Calculated properties

compound; symmetry; system; theory; result; experiment
MgZn5Se3Te3; P3m1; +3.38% shear strain between [11-20] and [0001]; CHGNet 0.3.0 (machine-learned potential); lowest q = 0 optical phonon frequency ν_opt (minus sign if imaginary) 14.98 cm⁻¹; -
HfMoN2; P-6m2, #187; -; PET-OMat-S (machine-learned potential); lowest q = 0 optical phonon frequency ν_opt (minus sign if imaginary) 125.0 cm⁻¹; -
ordered As2S1.5Te1.5; R3m, #160; -; MACE-MPA-0+D3(BJ) (machine-learned potential); lowest q = 0 optical phonon frequency ν_opt (minus sign if imaginary) 13.64 cm⁻¹; -
ZrNBr; Pmmn; on the lattice of ZrNI; PBE+D3(BJ); "lowest q = 0 optical phonon frequency ν_opt (minus sign if imaginary) 43.97 cm⁻¹; average high-frequency dielectric constant 5.232; long-wavelength index of refraction (isotropic average) 2.288"; -
ordered Mg0.5Cd0.5Ga2O4; F-43m, #216; -; PBE; "lowest q = 0 optical phonon frequency ν_opt (minus sign if imaginary) 125.5 cm⁻¹; average high-frequency dielectric constant 4.135; long-wavelength index of refraction (isotropic average) 2.034; birefringence (ne − no) 0.000"; -
ordered In0.5Ga0.5Se; P-3m1, #164; -; r²SCAN+rVV10; lowest q = 0 optical phonon frequency ν_opt (minus sign if imaginary) 14.79 cm⁻¹; -
hexagonal lithium phosphide; -; (11-20)-plane biaxial strain: +1%; r2SCAN; lowest q = 0 optical phonon frequency ν_opt (minus sign if imaginary) 129.2 cm⁻¹; -
HfNb2WN2; P4mm, #99; -; PET-OMat-S (machine-learned potential); lowest q = 0 optical phonon frequency ν_opt (minus sign if imaginary) 91.52 cm⁻¹; -
vacancy-ordered double perovskite cesium hexachlorostannate; -; +1.6% [001] uniaxial strain; PBEsol; "lowest q = 0 optical phonon frequency ν_opt (minus sign if imaginary) 43.95 cm⁻¹; average high-frequency dielectric constant 2.959; long-wavelength index of refraction (isotropic average) 1.720"; unstrained Cs2SnCl6 (Fm-3m): refractive index = 1.672 (powder, at 589 nm, grain immersion in white light)
rock-salt barium selenide; Fm-3m, #225; (001) in-plane biaxial strain of +2.4%, no out-of-plane cell relaxation; rev-vdW-DF2; lowest q = 0 optical phonon frequency ν_opt (minus sign if imaginary) 89.72 cm⁻¹; -
cinnabar-type mercury telluride; -; -; LDA; lowest q = 0 optical phonon frequency ν_opt (minus sign if imaginary) 25.51 cm⁻¹; -
In3PAs2; Pmm2; +2% biaxial strain in the (001) plane, other dimensions held; PBEsol; lowest q = 0 optical phonon frequency ν_opt (minus sign if imaginary) 41.99 cm⁻¹; -
zinc-blende cadmium sulfide; F-43m, #216; +2% [111] uniaxial strain; MS2; lowest q = 0 optical phonon frequency ν_opt (minus sign if imaginary) 227.9 cm⁻¹; -
bismuth sulfobromide; -; 2D sheet, +1.5% in-plane biaxial strain; PBE; lowest q = 0 optical phonon frequency ν_opt (minus sign if imaginary) -55.62 cm⁻¹; -
VWO5; Amm2, #38; -; PET-OMat-S (machine-learned potential); lowest q = 0 optical phonon frequency ν_opt (minus sign if imaginary) -435.1 cm⁻¹; -
ZnGeN2; R3m; +1.6% biaxial strain in the (0001) plane, other dimensions held; PW91; lowest q = 0 optical phonon frequency ν_opt (minus sign if imaginary) 117.1 cm⁻¹; -